We ran HSE06@PBE on the rocksalt LiCl (001) surface (12.8-Å-thick slab) and found that its theoretical band gap Eg is 7.11 eV. As measured, bulk LiCl (Fm-3m) has a band gap of 9.5 eV (approximate, exciton absorption not clearly separated, optical absorption).

When Al4PN2As (Amm2, no. 38) is calculated with DFT-PBE, the DOS within ~0.4 eV of EF is 0.125 states/eV per atom and the enthalpy of mixing ΔH_mix from the Amm2 end members Al4P3As and Al4N3As is 76.84 meV atom⁻¹.

When ZrTi2N3 (I4/mmm) is calculated with DFT-PBE, the DOS within ~0.2 eV of EF is 0.397 states/eV per atom.

We ran DFT-PBEsol on a neutral O vacancy (site 3 of 6) in Zn3InAlO6 (R3m) (33-atom cell, from the pure elements) and found that its E_form is 4.45 eV.

When Fe substituting for Cr in CrSiTe3 (R-3) (1 in 6) is calculated with rev-vdW-DF2, the net spin magnetization integrated over the cell is 16 μ_B and the maximum local spin moment is 3.022 μ_B.

We ran PET-OMat-S (machine-learned potential) on the OsSe2 (001) surface (Pa-3, no. 205) (8.9-Å-thick slab) and found that its γ_surf is 1.05 J/m².

When a nanosheet of SnPt2S3Se3 (Cm, no. 8) (1 ML) is calculated with SCAN, the theoretical smallest direct gap is 1.748 eV.

We ran DFT (LDA) on a neutral Ga vacancy in Sc2GaN3 (P-3m1) (24-atom cell) (remark: doubtful) and found that its net spin magnetization integrated over the cell is 0.124 μ_B and its maximum local spin moment is 0.014 μ_B.

When the ordered AlP0.5As0.5 (11-20) surface (R3m, no. 160) (4.0-Å-thick slab) is calculated with DFT-PBE, the IP is 5.83 eV.

When Nb substituting for Zr in rock-salt ZrN (Fm-3m) (1 in 16) is calculated with DFT-PBEsol, the substitution energy E_sub is 1.52 eV.

We ran MACE-MPA-0 (machine-learned potential) on a nanosheet of ordered W0.5Mo0.5S2 (Cm, no. 8) (1 ML) (remark: doubtful: it includes the strain energy of another functional's geometry) and found that its enthalpy of formation is -0.85 eV atom⁻¹.

We ran DFT (LDA) on a nanosheet of ordered Zr0.5Ti0.5Se2 (P2/m, no. 10) (1 ML) and found that its energy of cleavage is 0.27 J/m².

We ran DFT-PBEsol on the (010) surface of PtNiSi2 (Pmc21) (11.6 Å film) and found that its mean nearest-neighbor separation is 2.313 Å, its height difference between the highest and lowest nuclei in the film is 10.25 Å and its shortest interatomic distance d_min is 2.262 Å.

We ran PBE+D3(BJ) on a nanosheet of W3S5Se (Cm, no. 8) (1 ML) (remark: doubtful) and found that its IP is 5.42 eV.

When the ScTaO4 (100) surface (I-4m2, no. 119) (3.9-Å-thick slab) is calculated with SevenNet-l3i5+D3(BJ) (machine-learned potential), the γ_surf is 0.88 J/m².

When the neutral Vac_W defect (next to 6 S) in WSSe (P-6m2, no. 187) (cell size N_atoms = 24) is calculated with rev-vdW-DF2, the average displacement of first-nearest-neighbor atoms away from the defect site is 0.031 Å and the largest displacement of a host atom is 0.084 Å.

When GeCrTe3 (R-3, no. 148) is calculated with PET-OMat-S+D3(BJ) (machine-learned potential), the mean atomic volume is 26.4 Å3/atom. Experimentally, GeCrTe3 (R-3) has a volume of 27.36 Å³/atom (270 K, diffraction).

When Tl4InGa3Se8 (P-42m, no. 111) is calculated with PET-OMAD-S (machine-learned potential), the Voigt–Reuss–Hill shear modulus is 14.32 GPa, the isotropic Young's modulus in the Voigt–Reuss–Hill (VRH) scheme is 37.02 GPa, the highest Γ-point phonon frequency of the simulation cell is 258.4 cm-1, the enthalpy of mixing ΔH_mix from the I4/mcm end members TlInSe2 and TlGaSe2 is 3.639 meV atom⁻¹, the Voigt-Reuss-Hill Poisson ratio ν_VRH is 0.293 and the polycrystalline P-wave velocity is 2.618 km s⁻¹.

When a nanosheet of TaRhTe4 (Pmn21, no. 31) (1 ML) is calculated with PBE+D3(BJ) (remark: doubtful), the DOS within ~0.2 eV of EF is 0.154 states/eV per atom.

We ran DFT-PBEsol on the (001) surface of rock-salt TiC (Fm-3m) (8.6 Å film) and found that its E_vac − EF is 4.51 eV. Measurements on it find a work function of 3.8 eV ((001) face, experiment quoted from Oshima et al.).

We ran DFT (LDA) on a slab model of the (110) surface of TiFeSb (slab thickness of about 8 Å) and found that its magnetic moment is 0.22 Bohr magnetons per atom.

When a nanosheet of In2GaTe4 (P3m1, no. 156) (1 ML) is calculated with DFT (LDA), the enthalpy of formation is -0.16 eV atom⁻¹.

We ran DFT-PBE on Ta2NbWO8 (Pmmm) (remark: doubtful: it includes the strain energy of another functional's geometry) and found that its enthalpy of formation is -2.35 eV atom⁻¹.

We ran DFT-r2SCAN on Cu substituting for Li in LiFeP (P4/nmm) (12.5% Cu) and found that its DOS within ~0.4 eV of EF is 0.553 states/eV per atom.